First-principles data

AuCoAs2 (P-3m1, No. 164) was studied in DFT (PBE), where its lattice parameter along the a axis equals 3.846 Å and its lattice parameter c equals 5.326 Å. Sn substituting for In in Zr2InC MAX phase (P6_3/mmc, No. 194) (1-in-8 replacement) was studied in r2SCAN meta-GGA, where its lattice parameter along the a axis equals 3.365 Å, its lattice parameter c equals 14.98 Å, its average of the 12 shortest interatomic distances from the doping site equals 3.264 Å and its relative change in volume per atom equals -0.251 %. Within r2SCAN meta-GGA, Sn substituting for Ga in Cu2InGaO4 (Pmma, No. 51) (1-in-4 replacement) is found to have a lattice parameter along the a axis of 11.56 Å, a lattice constant b of 3.174 Å, a lattice parameter c of 5.552 Å, an average of the 6 shortest interatomic distances from the doping site of 2.108 Å and a relative change in volume per atom of 3.713 %. Within DFT (PBE), ScAlSb2 (R3m) is found to have a lattice parameter along the a axis of 4.467 Å, a lattice parameter c of 23.04 Å, a density ρ of 3.946 g/cm³, a ⟨d_NN⟩ of 2.741 Å and a shortest interatomic distance of 2.703 Å. Within DFT (PBEsol), Sb substituting for Ge (site 1 of 6) in Sn5SiGe6 (P3m1, No. 156) (Sb doping level: 5.56%) is found to have a lattice parameter along the a axis of 4.254 Å, a lattice parameter c of 21.18 Å, an average of the 4 shortest interatomic distances from the doping site of 2.777 Å and a relative change in volume per atom of 1.484 %. ilmenite-type ZnTiO3 (R-3) was studied in DFT (PBE), where its lattice parameter along the a axis equals 5.122 Å and its lattice parameter c equals 14.07 Å. Measurements on it find a = 5.078, c = 13.924 Å (single crystal, single-crystal X-ray diffraction). SnSiGe2 (R3m, No. 160) was studied in DFT (PBEsol), where its lattice parameter along the a axis equals 4.116 Å, its lattice parameter c equals 20.25 Å, its density ρ equals 4.897 g/cm³, its ⟨d_NN⟩ equals 2.459 Å and its d_min (non-H atoms only) equals 2.388 Å. Ru substituting for Fe in LaFe4P12 (Im-3) (12.5% Ru) was studied in DFT (PBEsol), where its lattice parameter along the a axis equals 7.780 Å, its average of the 6 shortest interatomic distances from the doping site equals 2.323 Å and its relative change in volume per atom equals 1.452 %. Bi substituting for Si (site 1 of 2) in GeSi3O8 (Cmmm, No. 65) (1-in-12 replacement) was studied in DFT (PBEsol), where its lattice parameter along the a axis equals 6.063 Å, its lattice constant b equals 6.157 Å, its lattice parameter c equals 5.580 Å, its average of the 6 shortest interatomic distances from the doping site equals 2.104 Å and its relative change in volume per atom equals 5.349 %. An ultrathin sheet of HfTiSe4 was studied in r2SCAN meta-GGA, where its lattice parameter along the a axis equals 3.677 Å, its lattice constant b equals 6.368 Å and its thickness between the outermost atoms equals 3.105 Å. An ultrathin sheet of PbSeO3 was studied in DFT (PBEsol), where its lattice parameter along the a axis equals 5.878 Å, its lattice constant b equals 6.723 Å, its ⟨d_NN⟩ equals 1.836 Å, its thickness between the outermost atoms equals 2.639 Å and its mean Se–neighbor distance (3 nearest neighbors) equals 1.728 Å. Within r2SCAN meta-GGA, GaAl5Sb6 (P3m1, No. 156) is found to have a lattice parameter along the a axis of 4.369 Å and a lattice parameter c of 21.38 Å. Within DFT (PBEsol), MnCo3 (R-3m, No. 166) is found to have a lattice parameter along the a axis of 7.882 Å, a lattice parameter c of 2.427 Å, a density ρ of 8.840 g/cm³, a ⟨d_NN⟩ of 2.415 Å and a mean Co–neighbor distance (8 nearest neighbors) of 2.418 Å. TiIrO4 (Pmmm) was studied in DFT (PBE), where its lattice parameter along the a axis equals 3.087 Å, its lattice constant b equals 6.456 Å and its lattice parameter c equals 6.538 Å. F substituting for O (next to 3 Mg and 1 Zn) in MgZnO2 (P3m1, No. 156) (1-in-18 replacement) was studied in DFT (PBE), where its lattice parameter along the a axis equals 3.319 Å, its lattice parameter c equals 5.243 Å, its average of the 4 shortest interatomic distances from the doping site equals 2.192 Å and its relative change in volume per atom equals 1.873 %. Li substituting for Cu in GeCu2O4 (Fddd, No. 70) (1-in-8 replacement) was studied in DFT (PBEsol), where its lattice parameter along the a axis equals 7.847 Å, its lattice constant b equals 7.845 Å, its lattice parameter c equals 9.634 Å, its average of the 4 shortest interatomic distances from the doping site equals 1.974 Å and its relative change in volume per atom equals -2.596 %. An ultrathin sheet of Sn3S2Se4 was studied in DFT (PBE), where its lattice parameter along the a axis equals 3.819 Å, its lattice constant b equals 19.80 Å and its thickness between the outermost atoms equals 3.241 Å. An ultrathin sheet of GeTe was studied in DFT (PBEsol), where its lattice parameter along the a axis equals 4.168 Å, its lattice constant b equals 4.215 Å and its thickness between the outermost atoms equals 3.037 Å. Within r2SCAN meta-GGA, Sb substituting for Zn (site 2 of 2) in CdHgZn2S4 (P3m1, No. 156) (1-in-8 replacement) is found to have a lattice parameter along the a axis of 4.031 Å, a lattice parameter c of 13.22 Å, an average of the 4 shortest interatomic distances from the doping site of 2.711 Å and a relative change in volume per atom of 3.414 %. Within DFT (PBEsol), ScTaO4 (Cmmm) (under -3% of biaxial strain in the (100) plane ({110} on the underlying tetragonal axes)) is found to have a lattice parameter along the a axis of 6.646 Å, a lattice constant b of 6.728 Å and a lattice parameter c of 3.019 Å. Within PBE+D3(BJ), In substituting for Cd in CdCl2 (C2/m, No. 12) (1-in-12 replacement) is found to have a lattice parameter along the a axis of 6.714 Å, a lattice constant b of 3.876 Å, a lattice parameter c of 6.241 Å, an average of the 6 shortest interatomic distances from the doping site of 2.769 Å and a relative change in volume per atom of 1.018 %. Within DFT (PBE), Ba3TaTi2O9 (P4/mmm, No. 123) is found to have a lattice parameter along the a axis of 4.057 Å and a lattice parameter c of 12.25 Å. RuIrO4 (P-42_1m, No. 113) was studied in r2SCAN meta-GGA, where its lattice parameter along the a axis equals 4.493 Å, its lattice parameter c equals 6.294 Å, its density ρ equals 9.338 g/cm³, its ⟨d_NN⟩ equals 1.953 Å and its shortest interatomic distance equals 1.944 Å. ZrHfN2 (P-6m2) was studied in DFT (PBEsol), where its lattice parameter along the a axis equals 3.142 Å, its lattice parameter c equals 5.414 Å, its density ρ equals 10.68 g/cm³, its ⟨d_NN⟩ equals 2.257 Å and its mean Hf–neighbor distance (6 nearest neighbors) equals 2.250 Å.